Calculations on TiSiO4 (P2) (-1.5% biaxial strain in the (001) plane) with r2SCAN meta-GGA yield a calculated smallest direct gap of 4.506 eV.
Calculations on TiB2 (P6/mmm, no. 191) (on the lattice of HfB2) with DFT (PBE) yield a resistivity times mean free path, ρλ (in the basal plane) of 23.59 10⁻¹⁶ Ω m² and a resistivity times mean free path, ρλ (along c) of 27.40 10⁻¹⁶ Ω m².
With DFT (PBE), we obtain for Mg2TiSiO6 (R3, no. 146) a volume of 9.9 Å³/atom.
With DFT (PBE), we obtain for Hf3NbO8 (P-4m2, no. 115) a formation energy of -3.21 eV/atom.
With r2SCAN meta-GGA, we obtain for CdSnN2 (R3m, no. 160) (on the lattice of ZnSnN2) a density of states within about 0.2 eV of the Fermi level of 0.104 states/eV per atom.
Calculations on PbMgSe2 (Cm) with rev-vdW-DF2 yield a calculated band gap of 0.62 eV.
Calculations on MgSrO4 (I422, no. 97) with HSE06 hybrid DFT yield a calculated band gap of 4.46 eV.
With SCAN, we obtain for YAl3B2N6 (P3m1, no. 156) (on the lattice of InAl3B2N6) a calculated smallest direct gap of 3.085 eV.
Calculations on ordered In0.5Al0.5Sb (P3m1, no. 156) (+2% uniaxial strain along [11-20]) with GLLB-SC yield an electron effective mass of 0.06 m_e.
With PET-MAD-S 1.6 (machine-learned potential), we obtain for GeBi2Se2Te2 (I-4m2) (remark: without LO-TO splitting) a highest zone-center phonon of 135 cm-1.
Calculations on Ti2N2O (Cmc21, no. 36) (-3% biaxial strain in the (100) plane, other dimensions held) with SevenNet-0+D3(BJ) (machine-learned potential) yield an energy relative to the unstrained cell of 7.624 meV/atom and a mean in-plane stress, positive in tension of -2.662 GPa.
With DFT (PBEsol), we obtain for zinc-blende InAs (F-43m) (+1.5% uniaxial strain along [111], other dimensions held) an energy relative to the unstrained cell of 1.910 meV/atom and a uniaxial stress, positive in tension of 1.480 GPa.
Calculations on Ge2SbGaTe5 (P3m1, no. 156) (-1.5% biaxial strain in the (0001) plane) with rev-vdW-DF2 yield a strain normal to the (0001) plane of 1.831 %.
Calculations on NiAuSn8 (C222, no. 21) (+1.2% biaxial strain in the (100) plane) with DFT (PBEsol) yield a lattice constant a of 6.352 Å, a lattice constant b of 11.56 Å, a lattice constant c of 6.505 Å, a density of 8.377 g/cm³, a mean distance to the nearest neighbour of 2.723 Å and a shortest distance from Ni to its first shell of neighbours of 2.696 Å.
Calculations on Li4MoFe3P4 (Amm2, no. 38) (-3% biaxial strain in the (100) plane) with DFT (PBE) yield a lattice constant a of 3.758 Å, a lattice constant b of 7.274 Å, a lattice constant c of 11.91 Å, a density of 4.236 g/cm³, a mean distance to the nearest neighbour of 2.331 Å and a shortest distance from P to its first shell of neighbours of 2.205 Å.
With rSCAN, we obtain for beta-CrPO4 (Cmcm) (+3% biaxial strain in the (001) plane) (remark: not the ground state) a largest spin moment on one atom of 2.865 μB. In experiments on unstrained CrPO4 (Cmcm), the ordered moment is 2.55 μB (for Cr, 5 K, powder neutron diffraction).